First-principles data

According to MACE-MPA-0 (machine-learned potential), monoclinic TaYO4 (space group C2/m) has an E_form of -3.37 eV atom⁻¹. As measured, TaYO4 (M' monoclinic, P2/c) has a formation enthalpy of -2067 kJ/mol, or -3.571 eV/atom (powder, 298 K, oxide melt solution calorimetry with literature oxide enthalpies).

According to PW91, ilmenite-type TiZnO3 (space group R-3) (remark: doubtful: it includes the strain energy of another functional's geometry) has an E_form of -2.45 eV atom⁻¹. In experiments on it, the formation enthalpy is -309.1 kcal/mol (298 K).

According to MACE-MPA-0+D3(BJ) (machine-learned potential), rhombohedral GaIn3Li4Se8 (space group R3m) has an E_form of -0.83 eV atom⁻¹.

At the GGA-PBE level, monoclinic Cd2Mg4SSe2Te3 (space group Cm) shows an E_form of -0.87 eV atom⁻¹.

At the r²SCAN level, monoclinic Ir3Ni3Pd2Si8 (space group Cm) shows an E_form of -0.60 eV atom⁻¹.

According to GGA-PBE, trigonal AlGaN2 (space group P3m1) has an E_form of -0.93 eV atom⁻¹.

At the MACE-MPA-0+D3(BJ) (machine-learned potential) level, CdHgSSe (space group P3m1) shows an E_form of -0.42 eV atom⁻¹.

At the GGA-PBE level, monoclinic Si3CO8 (space group C2) (remark: doubtful: it includes the strain energy of another functional's geometry) shows an E_form of -2.24 eV atom⁻¹.